Simulation summary

Ga$_4$K$_2$O$_7$ in C222$_1$, orthorhombic; PBE0; net magnetic moment μ 0.0 μ_B/atom
CCd$_2$Th$_3$ in Cmmm, orthorhombic; phonons alone in r²SCAN, at 300 K; electronic mean free path ℓ at T = 300 K calculated with r²SCAN 3.8 nm
AgO$_6$Sr$_2$Ta(010) slab in P2$_1$/m, monoclinic; DFT (r2SCAN); surface energy per unit area 1.0 J m⁻²
InGe3C3N in Pm; at 0 K, r²SCAN; max. clamped EO coefficient r$_{ij}$ 0.64 pm/V; maximum clamped n³r/ε (ε along the applied field) 1.16 pm/V; clamped n³r along the optimal direction 13.3 pm/V
Tl2Te3 in Cc; hybrid DFT (HSE06); theoretical band gap 0.9 eV [observed: Tl2Te3 (C2/c): band gap 0.7 eV (single crystal, conductivity and Hall effect)]
LaRuSi in P4/nmm, tetragonal; DFT (r2SCAN); α²F-weighted log-average phonon energy from r2SCAN 12.1 meV; intrinsic London penetration depth calculated with r²SCAN 69 nm; intrinsic coherence length ξ$_0$ from r²SCAN 358 nm; superconducting gap variation over the Fermi surface (r2SCAN) 48 %; λ⟨ω²⟩ (r2SCAN) 181 meV²
orthorhombic FeGaO3 in Pna21, (010) surface; r²SCAN+U; surface energy per unit area 1.4 J m⁻²
OSZr in P2$_1$3, cubic; hybrid DFT (HSE06); theoretical lowest direct bandgap 4.24 eV; theoretical band-gap energy (incl. SOC) 3.47 eV
Au$_2$InTe$_3$ in Cc, monoclinic; r²SCAN+rVV10; heat of formation -0.2 eV/atom
La$_2$O$_4$Pt in I4/mmm, tetragonal, gap: HSE06; an index that was given by hand (remark: with an index that was given by hand); mask ΔBF between two pitches 15.2 nm; absorber thickness for OD = 3 at λ = 193 nm 126 nm; thin-film extinction coefficient (k) at λ = 193 nm 0.83
GaN$_3$Sr$_3$ in P6$_3$/m, hexagonal; ensemble Monte Carlo (on r²SCAN's valleys corrected by HSE06); electron velocity roll-off from the peak field E$_p$ to 2E_p 38 %; electron peak velocity v$_{peak}$ 2.21 10⁷ cm/s; electric field to reach 90% of the maximum electron drift velocity 110 kV/cm; longitudinal electron mobility (∥ E, Monte Carlo) 400 cm2/V·s; field E$_p$ at the maximum of the electron velocity-field characteristic 150 kV/cm; mean electron energy ⟨E⟩ (F = 300 kV/cm) 0.849 eV
GeTe$_2$ in I$\bar{4}$2d, tetragonal; r²SCAN+rVV10; density 5.34 g/cm3; energy above the lowest-energy combination of other phases 24 meV per atom; cohesive energy of the solid 3.02 eV/atom
ScO2 in C2/m; hybrid DFT (HSE06); theoretical lowest direct bandgap 5.46 eV
Tl2CdSnS4 in I-42m; r²SCAN+rVV10; static k value 27
Cd$_4$MgO$_5$ in I$\bar{4}$, tetragonal; G0W0@r²SCAN, before the exciton; theoretical fundamental gap from G0W0 without electron–hole interaction 1.67 eV
Se$_8$Zr$_5$ in Cm, monoclinic; r²SCAN+rVV10; net magnetic moment μ 0.0 μ_B/atom
chalcopyrite ZnSiAs2 in I-42d, temperature: 300; Boltzmann equation in PET-MAD, on a structure that the potential relaxed and DFT didn't; orientationally averaged κ$_{ph}$ at T = 300 K from the BTE with MLIP force constants 24.58 W m⁻¹ K⁻¹; lattice thermal conductivity (LTC) along the highest-LTC direction, MLFF-based BTE, 300 K 25.40 W m⁻¹ K⁻¹; lowest directional lattice thermal conductivity at 300 K from the Boltzmann transport equation with a machine-learning interatomic potential 22.95 W m⁻¹ K⁻¹; κ$_L$ anisotropy (max/min) at 300 K from the phonon BTE with an ML potential 1.11; κ$_L$,avg (300 K, isotopically pure, BTE, MLIP) 25.62 W m⁻¹ K⁻¹; mode-averaged relative phonon linewidth ⟨Γ/ω⟩ (MLFF + BTE, 300 K) 0.48 % [observed: thermal conductivity 14 W/(m K) (300 K)]
Se$_4$Sn$_5$ in P2$_1$/c, monoclinic; r²SCAN+rVV10; bulk elastic modulus 28 GPa
Nb$_4$SiZn(102) slab in P4/mcc, tetragonal; DFT (r2SCAN); surface energy per unit area 2.5 J m⁻²
CaCu$_3$Mn$_2$O$_{12}$Ru$_2$(100) slab in Pn$\bar{3}$, cubic; DFT (r2SCAN); surface energy per unit area 1.4 J m⁻²
MnFeB3 in Cmcm, (170) surface; DFT (r2SCAN); work function φ 4.8 eV
B2 GdRh; DFT (r2SCAN); maximum magnetic moment on an individual atom 7.08 μ_B; saturation magnetisation μ_0M_s 1.98 T; Fermi-level spin polarization magnitude 1 %; magnetic energy difference ΔE = E$_{other}$ − E$_{FM}$ (lowest-energy other order) 12 meV per magnetic atom [observed: GdRh (phase not stated): saturation moment per atom 3.3 μB (4.2 K)]
HfSe$_5$ in Cmcm, orthorhombic; DFT (r2SCAN); width of the spectral range with hyperbolic behavior 0.00 eV; chroma 9; CIELAB lightness 74; a* (redness/greenness) 0.00; b* (yellowness/blueness) 9; flat-surface absorptance averaged over the solar spectrum 55 %
NNd$_3$Te$_3$ in Pnma, orthorhombic; Boltzmann equation in r²SCAN; coherence fraction κ$_C$/(κ$_P$ + κ$_C$) at 300 K from r2SCAN BTE calculations 9.03 %; κ$_L$,max/κ$_L$,min at 300 K (r2SCAN, BTE) 2.43; κ$_{lat}$ along the lowest-conductivity axis (T = 300 K, BTE, r²SCAN) 0.90 W m⁻¹ K⁻¹; mean fractional phonon linewidth at T = 300 K from r²SCAN Boltzmann transport calculations 1.86 %; directionally averaged lattice contribution to the thermal conductivity at 300 K (DFT, r2SCAN) 1.33 W m⁻¹ K⁻¹